| crystal | symmetry | case | functional | remark | result | lab value |
|---|---|---|---|---|---|---|
| Sc₂(SeO₃)₃·3H₂O | R3c | - | r2SCAN, static, by perturbation theory | - | maximum static SHG coefficient for parallel polarizations 2.88 pm/V; powder-averaged static SHG coefficient 1.25 pm/V | - |
| AcGaO | Cmcm | - | r²SCAN | - | density ρ 7.35 g/cc; E_hull (compound itself excluded from the hull) 52 meV/atom; cohesive energy 5.30 eV per atom; electronic DOS g(E_F) 0.24 per eV per atom | - |
| TiGePo | P4/nmm | - | rev-vdW-DF2 | - | formation energy from the elements -0.43 eV per atom | - |
| La3Ni3Sb4 | I-43d | - | a learned potential, quasi-harmonic to first order, on a structure that the potential relaxed and DFT didn't | - | axial thermal expansivity (1/c)(dc/dT) at 300 K from an ML potential 12.7 ppm/°C | - |
| chromium antimonate (CrSbO₄) | I4₁md | - | r2SCAN+U | - | total magnetic moment per atom 0.00 μ_B/atom | - |
| MgNiAsH | P-6m2 | - | r²SCAN | - | density ρ 5.44 g/cc; cohesive energy 3.18 eV per atom; electronic DOS g(E_F) 0.258 per eV per atom | - |
| PtCuAl₂ | Fm-3m | - | r²SCAN | - | V/N 13.7 Å³/atom | - |
| Tl₂NiMnO₆ | R3 | - | r2SCAN+U | - | V/N 11.2 Å³/atom | - |
| sodium aluminum hexafluoride (Na₃AlF₆) | P-31c | - | r2SCAN+rVV10 | - | density ρ 2.77 g/cc; E_hull (compound itself excluded from the hull) 23 meV/atom; cohesive energy 4.66 eV per atom | Na3AlF6 (cryolite, P21/c): density = 2.948 g/cm³ |
| Bi₄SI₂ | C2/m | - | r2SCAN+D4 | - | density ρ 7.25 g/cc; E_hull (compound itself excluded from the hull) 83 meV/atom | - |
| YTeBr | Pmmn | - | r2SCAN+rVV10 | - | total magnetic moment per atom 0.00 μ_B/atom | - |
| SrZnF₄ | Cmc2₁ | - | r²SCAN | - | total magnetic moment per atom 0.00 μ_B/atom | - |
| half-Heusler PrPdBi | - | - | r2SCAN+rVV10 | - | formation energy from the elements -1.05 eV per atom | - |
| TiSCl | Pmmn | - | r2SCAN, from the optical spectrum | - | intraband plasma frequency 3.65 eV | - |
| AgTmTe₂ | P-3m1 | - | r2SCAN+rVV10 | 4f moments left out | total magnetic moment per atom 0.00 μ_B/atom | - |
| SrMg₆Cd₂ | P4/mmm | (113) slab | r²SCAN | - | surface energy per unit area 0.70 J/m^2 | - |
| ZnGeSiO₅ | C2/c | - | HSE06 | - | total magnetic moment per atom 0.00 μ_B/atom | - |
| demicheleite-(Br) (bismuth thiobromide) | - | - | r2SCAN+rVV10, averaged at 300 K | - | average hole effective mass 1.54 m0 | - |
| AgCa₂YS₄ | I4/mmm | - | HSE06 | - | calculated minimum vertical gap between the valence and conduction bands 3.55 eV; density ρ 3.75 g/cc | - |
| Si₅H₃Cl | P3 | - | r²SCAN | - | electron effective mass 0.36 m0 | - |
| Bi2Si2O7 | C2/m | - | a calculation of effective masses (r2SCAN on HSE06's structure, without spin-orbit coupling) | - | hole effective mass in the lightest direction 0.70 m0; m_h* along the heaviest direction 2.07 m0; splitting between the top two valence bands at the VBM 1.31 eV; smallest vertical gap to the next band up among states near the conduction band edge 1.82 eV; minimum VB1–VB2 splitting over states near the VBM 1.02 eV | - |
| KNaTeO₃ | R3c | - | r2SCAN+rVV10 | - | total magnetic moment per atom 0.00 μ_B/atom | - |
| BaNb2O6 | C2/m | - | r2SCAN+rVV10 | - | total magnetic moment per atom 0.00 μ_B/atom | - |
| LiFeSe2 | I-42d | - | r2SCAN+rVV10 | - | density ρ 4.05 g/cc; cohesive energy 3.75 eV per atom | - |
| Bi2HgS4 | Fd-3m | - | r2SCAN+D4, averaged at 300 K | - | average hole effective mass 1.62 m0 | - |
| ordered Zr₀.₅Ti₀.₅NI | Pmm2 | - | r2SCAN+D4 | - | total magnetic moment per atom 0.00 μ_B/atom | - |
| Zr(CN₂)₂ | Pbcn | - | r2SCAN+D4 | - | formation energy from the elements -0.61 eV per atom | - |
| CsCl-type caesium auride | Pm-3m | - | HSE06 | - | V/N 42.0 Å³/atom | volume = 38.60 Å³/atom (293 K, diffraction) |
| TiAlB₄ | P6/mmm | - | r²SCAN | - | total magnetic moment per atom 0.00 μ_B/atom | - |
| SrMgGa | P4/nmm | - | r²SCAN | - | density ρ 3.62 g/cc; E_hull (compound itself excluded from the hull) -25 meV/atom; cohesive energy 2.50 eV per atom; electronic DOS g(E_F) 0.55 per eV per atom | - |
| zirconium monoarsenide (ZrAs) | Fm-3m | - | phonons alone in r2SCAN, at 300 K | - | 300 K mean free path of conduction electrons 2.7 nm | - |
| Li₆NiCo₂O₆F₃ | C2/m | - | r2SCAN+U | - | V/N 8.1 Å³/atom | - |